DFT results

PBEsol run on PdCo6 [C2/m, monoclinic] finished: ΔH_f = 0.06 eV/atom
PBEsol run on MgCo2AsP [Fmm2, orthorhombic], Fmm2 atomic arrangement finished: V/N = 13.6 A^3/atom
HSE06+D3 run on C6H12N2O4 [P-1, triclinic], at p = 2 GPa finished: longest N bond length in the first coordination shell = 1.049 angstrom, (V − V_0)/V_0 = -7.229 %
PBEsol run on dinickel phosphide (Ni2P) [I4/mcm, tetragonal] finished: ΔH_f = -0.35 eV/atom [lab value: Ni2P (P-62m): formation enthalpy -44 kcal/mol (298 K)]
r2SCAN-L run on Ni9ZnBi2 [P4/mmm, tetragonal] finished: net magnetization = 0.06 μ_B/atom
PBEsol run on disilver selenide (Ag2Se) [Pn-3m, cubic] finished: a = 5.590 angstrom, density = 5.604 g cm⁻³, mean NN distance = 2.420 angstrom [lab value: Ag2Se (P212121): density 8.216 g/cm³ (288 K)]
r2SCAN run on Nb3MoCu2Al6 [P3m1, trigonal] finished: V/N = 14.8 A^3/atom
HSE06 run on LiZnCdGaSe4 [I-4, tetragonal], +0.75% (110) biaxial strain finished: c lattice constant = 11.39 angstrom, density = 4.756 g cm⁻³, mean NN distance = 2.477 angstrom, shortest bond length from Li to its first coordination sphere = 2.561 angstrom, longest Li bond length in the first coordination shell = 2.573 angstrom, strain along the (110) plane normal = -0.619 %
HSE06+D3 run on C8H8N18O8 [P-1], +1% biaxial strain in the (001) plane finished: V/N = 10.5 A^3/atom [lab value: unstrained C8H8N18O8 (P-1): volume 10.31 Å³/atom (85 K, diffraction)]
PBEsol run on VReFe4 [F-43m, cubic] finished: elastic stiffness constant C44 = 150.4 GPa, largest single-site spin moment (m_max) = 1.005 μ_B, VRH Poisson's ratio = 0.288, v_L (polycrystal) = 6.448 km s⁻¹, polycrystalline transverse sound velocity = 3.519 km s⁻¹, elastic Debye temperature θ_D = 520.5 K
PBEsol run on Ba4CdO5 [I4/m, tetragonal], cell parameters taken from Ba4SrO5 (remark: doubtful) finished: m_h* (harmonic average over directions) = 1.056 m0
PBEsol run on Y2Pt3PdGa2 [P3m1, trigonal] finished: ΔH_f = -1.02 eV/atom
PBEsol run on KZC (K2ZnCl4) [C2/m, monoclinic] finished: V/N = 24.8 A^3/atom [lab value: K2ZnCl4 (Pna21): volume 29.54 Å³/atom (diffraction)]
r2SCAN+D3(BJ) run on C6H8As2 [P2_1/c, monoclinic] finished: electron effective mass m* = 0.44 m0
r2SCAN run on PdCoNi2Ge2 [P-6m2, hexagonal] finished: V/N = 12.4 A^3/atom
CAM-B3LYP run on In4AlP4As [R3m, rhombohedral] (remark: doubtful: the k-mesh, or the interpolation on it, may be too coarse) finished: calculated E_g = 4.58 eV
HSE03 run on Kr [Fm-3m] (remark: doubtful) finished: m_h* (harmonic average over directions) = 2.869 m0
r2SCAN run on Sc4Ru3Pd [I4/mmm, tetragonal] (remark: doubtful) finished: E − E(P4/mmm ordering) = 0.143 meV/atom
LDA run on Rb2CoF6 [Fm-3m, cubic] (remark: doubtful: it includes the strain energy of another functional's geometry) finished: ΔH_f = -2.45 eV/atom
r2SCAN run on Cu3AuS2 [R32, rhombohedral], +4.5% axial strain in the [0001] direction finished: V/N = 19.4 A^3/atom
PET-OMat-S (machine-learned potential) run on Mo2RuNiSi2 [F-43m, cubic] finished: V/N = 15.4 A^3/atom
PBEsol run on CaVS3 [Cmc21] finished: DOS near E_F (about ±0.2 eV) = 0.508 states/eV per atom, spin polarisation near the Fermi level = 72.29 %, largest single-site spin moment (m_max) = 0.565 μ_B
PBEsol run on FeIn [P6/mmm], spins 120° order finished: net magnetization = 0.00 μ_B/atom
PBEsol run on Cs2PdF3Br [Amm2, orthorhombic] (remark: doubtful) finished: electron effective mass m* = 2.08 m0